First-principles data

r2SCAN+D3 gives BiTeI [P3m1] a theoretical VBM–CBM gap of 1.50 eV. In the lab, BiTeI (P3m1) shows a band gap of 0.38 eV (trigonal layered ambient-pressure phase).